DFT results

At the PET-OMat-S (machine-learned potential) level, Mo8Ir in I4/mmm shows a formation energy of 0.05 eV atom⁻¹.
According to r2SCAN, InAlP2 in P-4m2 (at 2 GPa) has a theoretical lowest direct band-gap energy E_dir of 2.145 eV. As measured, Al0.5In0.5P (alloy, F-43m) has a smallest direct gap of 2.69 eV (film, 5 K).
At the MACE-MPA-0 (machine-learned potential) level, W₂Ti₂Se₃Te₅ in P3m1 (remark: doubtful: it includes the strain energy of another functional's geometry) shows a formation energy of -0.51 eV atom⁻¹.
At the LDA level, manganese aluminum (MnAl) in Pm3̄m (+2.4% isotropic strain within the (001) plane) shows a magnetic moment per atom of 0.88 Bohr magnetons per atom.
At the r2SCAN level, manganese diboride (MnB₂) in P6/mmm shows an average volume per atom of 7.9 Å3/atom. In experiments on it, the volume is 7.92 Å³/atom (diffraction).
At the WC level, TlSrF₃ in Pm3̄m shows a theoretical lowest direct band-gap energy E_dir of 4.349 eV.
At the r2SCAN level, FePtSb₆ in C2/m shows a unit-cell edge length a of 13.05 Å, a lattice constant b of 9.223 Å, a unit-cell edge length c of 9.241 Å, a density of 8.272 g/cm^3, an average nearest-neighbor distance of 2.552 Å and an angle β between the conventional lattice vectors a and c of 134.9 °.
At the PET-OMAD-S (machine-learned potential) level, InAl₂P₂Sb in Cm shows an average volume per atom of 24.5 Å3/atom.
According to r2SCAN, vanadium disulfide (VS₂) in Fd3̄m has a density of states N(E) averaged over approximately EF ± 0.4 eV of 0.669 states/eV per atom, a DOS spin polarization near EF of 85.75 % and a largest atomic spin magnetic moment of 1.173 μ_B.
According to PBEsol, Gd₂Pd₆In in P3̄m1 (uniaxially strained by -0.75% along [0001]) has a DOS spin polarization near EF of -3.02 %, a largest atomic spin magnetic moment of 6.975 μ_B, a strain energy Es of 0.241 meV atom⁻¹ and a σ (uniaxial, tension positive) of -0.596 GPa.
According to r2SCAN, TaWIrNi₅ in Amm2 has a bulk modulus K of 271 GPa.
At the r2SCAN+D3(BJ) level, antimony pentachloride (SbCl₅) in P2₁/c (under an applied pressure of 1 GPa) shows an average volume per atom of 25.5 Å3/atom. In the lab, SbCl5 (P21/c) at ambient pressure shows a volume of 27.27 Å³/atom (diffraction).